Simulation summary

Q: What does OFR2 give for GeBi2Se4 [R-3m] (+1.6% biaxial strain in the (0001) plane, other dimensions held)?
A: The density of states N(E) averaged over approximately E$_{F}$ ± 0.2 eV is 0.474 states/eV per atom.

Task: estimate the r2SCAN meta-GGA result for orthorhombic LaCuZn$_{2}$Si [Imm2, #44] (in the unit cell of LaAuZn$_{2}$Si).
Answer: density of states N(E) averaged over approximately E$_{F}$ ± 0.2 eV 0.368 states/eV per atom

Task: estimate the r2SCAN meta-GGA result for orthorhombic PtPdAgIn [Pmmm, #47].
Answer: density of states N(E) averaged over approximately E$_{F}$ ± 0.2 eV 0.205 states/eV per atom

Task: estimate the DFT-LDA result for tetragonal Mg$_{3}$Lu$_{4}$Al [P4/mmm, #123] (+1.2% equibiaxial strain in (001)).
Answer: density of states N(E) averaged over approximately E$_{F}$ ± 0.2 eV 0.885 states/eV per atom

Task: estimate the r2SCAN meta-GGA result for monoclinic HfNi$_{3}$Si$_{4}$ [Pm, #6].
Answer: density of states N(E) averaged over approximately E$_{F}$ ± 0.2 eV 0.374 states/eV per atom

Experimentally, unstrained NpCo2 (Fd-3m) has an ordered moment of 0.5 μB (powder, for Np, 5 K, polarized neutron diffraction at 60 kOe).
Task: estimate the DFT (PBEsol) result for cubic NpCo$_{2}$ [Fd$\bar{3}$m, #227] (+2.25% equibiaxial strain in (001)).
Answer: density of states N(E) averaged over approximately E$_{F}$ ± 0.2 eV 1.967 states/eV per atom, spin polarization near the Fermi level 58.35 %, largest local magnetic moment (spin contribution) 2.646 μ_B, energy difference ΔE with respect to the unstrained lattice -23.40 meV/atom and mean in-plane stress σ$_{∥}$ (positive = tensile) 4.077 GPa

Q: What does r2SCAN meta-GGA give for tetragonal GdNiPb$_{2}$ [P4/nmm, #129] (in the unit cell of GdNiSb$_{2}$)?
A: The density of states N(E) averaged over approximately E$_{F}$ ± 0.2 eV is 0.617 states/eV per atom, the spin polarization near the Fermi level is -23.19 % and the largest local magnetic moment (spin contribution) is 6.833 μ_B.

Q: What does OFR2 give for tetragonal Ni$_{2}$C [P4$_{2}$/mnm, #136]?
A: The density of states N(E) averaged over approximately E$_{F}$ ± 0.2 eV is 0.369 states/eV per atom.

Q: What does HSE06 hybrid DFT give for RhCoNi2Cu2 [Cm]?
A: The density of states N(E) averaged over approximately E$_{F}$ ± 0.2 eV is 0.354 states/eV per atom, the spin polarization near the Fermi level is -22.57 % and the largest local magnetic moment (spin contribution) is 2.200 μ_B.

Task: estimate the r2SCAN meta-GGA result for trigonal Y$_{3}$Zn$_{2}$Ga [P$\bar{3}$m1, #164] (+2.4% biaxial strain parallel to (0001), zero out-of-plane strain).
Answer: density of states N(E) averaged over approximately E$_{F}$ ± 0.2 eV 0.734 states/eV per atom, energy difference ΔE with respect to the unstrained lattice 13.26 meV/atom and mean in-plane stress σ$_{∥}$ (positive = tensile) 3.699 GPa

Task: estimate the r2SCAN+rVV10 result for tetragonal FeCo$_{4}$In$_{5}$ [P4/mmm, #123].
Answer: density of states N(E) averaged over approximately E$_{F}$ ± 0.2 eV 0.574 states/eV per atom, spin polarization near the Fermi level -38.84 % and largest local magnetic moment (spin contribution) 2.887 μ_B

Task: estimate the DFT-LDA result for half-Heusler LiInSn [F-43m].
Answer: density of states N(E) averaged over approximately E$_{F}$ ± 0.2 eV 0.067 states/eV per atom